DFT results

PBE0 gives AgHf7O16 (P1) (remark: the magnetic order is undecided) a highest magnetic moment on any atom of 0.49 μB and a saturation magnetization of 0.04 T.
PBE0 gives Ca₇Mg₄PtO₁₂ (P3m1) a highest magnetic moment on any atom of 1.25 μB, a saturation magnetization of 0.00 T and an energy gain of the FM state over the most stable alternative spin configuration of -2 meV per magnetic atom.
DFT (r2SCAN) predicts that Mn₂Pd₃ (I4/mmm) has a highest magnetic moment on any atom of 4.08 μB, a saturation magnetization of 0.00 T, an absolute value of the spin polarization at E_F of 0.00 % and an energy gain of the FM state over the most stable alternative spin configuration of -151 meV per magnetic atom. Measurements on Mn2Pd3 (phase not stated) find an ordered moment of 4.1 μB (for Mn, neutron diffraction).
DFT (r2SCAN) gives FeScO3 (Pnma) a highest magnetic moment on any atom of 3.77 μB, a saturation magnetization of 0.00 T and an energy gain of the FM state over the most stable alternative spin configuration of -269 meV per magnetic atom. In the lab, FeScO3 (R3c) shows an ordered moment of 3.71 μB (for Fe, roughly, at 5 K).
r2SCAN+rVV10 predicts that VCd16Sn15As24P8 (P1) (remark: the magnetic order is undecided) has a highest magnetic moment on any atom of 1.11 μB, a saturation magnetization of 0.01 T and an energy gain of the FM state over the most stable alternative spin configuration of 0.0 meV per magnetic atom.
r2SCAN+rVV10 gives Na₂Co(CO₃)₂ (R-3) a highest magnetic moment on any atom of 2.58 μB, a saturation magnetization of 0.00 T and an energy gain of the FM state over the most stable alternative spin configuration of -9 meV per magnetic atom.
r2SCAN+rVV10 predicts that Bi₁₃O₂₀ (I23) (remark: the magnetic order is undecided) has a highest magnetic moment on any atom of 0.19 μB, a saturation magnetization of 0.02 T and an energy gain of the FM state over the most stable alternative spin configuration of 0.0 meV per magnetic atom.
DFT (r2SCAN) predicts that GdCo₁₂B₆ (R-3m) has a highest magnetic moment on any atom of 7.14 μB, a saturation magnetization of 0.16 T, an absolute value of the spin polarization at E_F of 30 % and an energy gain of the FM state over the most stable alternative spin configuration of -10 meV per magnetic atom. Measurements on it find an ordered moment of 6.9 μB (for Gd, 4 K, neutron diffraction) and a saturation moment per atom of 0.111 μB (SrNi12B6 type, 4.2 K).
DFT (r2SCAN) gives FePd7 (Fm-3m) a highest magnetic moment on any atom of 3.62 μB, a saturation magnetization of 0.60 T, an absolute value of the spin polarization at E_F of 76 % and an energy gain of the FM state over the most stable alternative spin configuration of 74 meV per magnetic atom.
DFT (r2SCAN) predicts that NiPt₃ (R-3m) (remark: the magnetic order is undecided) has a highest magnetic moment on any atom of 1.12 μB, a saturation magnetization of 0.34 T, an absolute value of the spin polarization at E_F of 19 % and an energy gain of the FM state over the most stable alternative spin configuration of 2 meV per magnetic atom.
r2SCAN+rVV10 gives SrGd₂O₄ (Pnma) a highest magnetic moment on any atom of 6.85 μB, a saturation magnetization of 0.00 T and an energy gain of the FM state over the most stable alternative spin configuration of -4 meV per magnetic atom. When it is measured, the ordered moment is 6.8 μB (for Gd, 1.6 K, powder neutron diffraction).
r2SCAN+U predicts that Ca₄MnF₁₀ (I4/m) (remark: the magnetic order is undecided) has a highest magnetic moment on any atom of 4.44 μB, a saturation magnetization of 0.30 T and an energy gain of the FM state over the most stable alternative spin configuration of 0.0 meV per magnetic atom.
r2SCAN0 gives SrCrZr₇O₁₆ (P1) (remark: the magnetic order is undecided) a highest magnetic moment on any atom of 3.09 μB, a saturation magnetization of 0.15 T and an energy gain of the FM state over the most stable alternative spin configuration of 0.0 meV per magnetic atom.
DFT (r2SCAN) predicts that Ca16VSi7O32 (P1) (remark: the magnetic order is undecided) has a highest magnetic moment on any atom of 0.65 μB, a saturation magnetization of 0.02 T and an energy gain of the FM state over the most stable alternative spin configuration of 0.0 meV per magnetic atom.
r2SCAN+U gives Sr₂MnCl₆ (P2₁/c) (remark: the magnetic order is undecided) a highest magnetic moment on any atom of 4.46 μB, a saturation magnetization of 0.00 T and an energy gain of the FM state over the most stable alternative spin configuration of 0.0 meV per magnetic atom.
r2SCANh predicts that Cu₂CoB₂O₆ (P2₁/c) (remark: the magnetic order is undecided) has a highest magnetic moment on any atom of 2.63 μB, a saturation magnetization of 0.00 T and an energy gain of the FM state over the most stable alternative spin configuration of -4 meV per magnetic atom.
r2SCAN+rVV10 predicts that Sr2FeTaO6 (C2/m) has a highest magnetic moment on any atom of 3.94 μB, a saturation magnetization of 0.00 T and an energy gain of the FM state over the most stable alternative spin configuration of -31 meV per magnetic atom.
hybrid DFT (HSE06) predicts that BeFe₈Ga₇Te₈O₄₈ (P1) (remark: the magnetic order is undecided) has a highest magnetic moment on any atom of 4.12 μB and a saturation magnetization of 0.02 T.
DFT (r2SCAN) predicts that Sr2FeAlO6 (P4/mmm) has a highest magnetic moment on any atom of 2.69 μB, a saturation magnetization of 0.40 T, an absolute value of the spin polarization at E_F of 50 % and an energy gain of the FM state over the most stable alternative spin configuration of 9 meV per magnetic atom.
DFT (r2SCAN) gives HfMnGe2 (Pbam) a highest magnetic moment on any atom of 2.96 μB, a saturation magnetization of 0.00 T, an absolute value of the spin polarization at E_F of 0.00 % and an energy gain of the FM state over the most stable alternative spin configuration of -28 meV per magnetic atom.
DFT (r2SCAN) gives Sr₄IrO₆ (R-3c) (remark: the magnetic order is undecided) a highest magnetic moment on any atom of 0.47 μB, a saturation magnetization of 0.07 T and an energy gain of the FM state over the most stable alternative spin configuration of 0.0 meV per magnetic atom.
r2SCAN+rVV10 gives Ba₃Cd₂In₃ (Cmcm) (remark: the magnetic order is undecided) a highest magnetic moment on any atom of 0.06 μB, a saturation magnetization of 0.02 T and an absolute value of the spin polarization at E_F of 3 %.
DFT (r2SCAN) predicts that LaMn₁₆Rh₁₅Si₁₆ (Cm) has a highest magnetic moment on any atom of 3.86 μB, a saturation magnetization of 1.02 T, an absolute value of the spin polarization at E_F of 21 % and an energy gain of the FM state over the most stable alternative spin configuration of 4 meV per magnetic atom.
r2SCAN+rVV10 predicts that BaCrF₅ (P2₁2₁2₁) has a highest magnetic moment on any atom of 2.35 μB, a saturation magnetization of 0.00 T and an energy gain of the FM state over the most stable alternative spin configuration of -2 meV per magnetic atom.